## β-Ag₂Te (P2₁/c)
r2SCAN+rVV10 results
formation enthalpy: -0.1 eV/atom
expt.: formation enthalpy -37.3 kJ/mol

## Sn₅AgSb₃P (R3m)
r2SCAN+rVV10 results
formation enthalpy: 0.0 eV/atom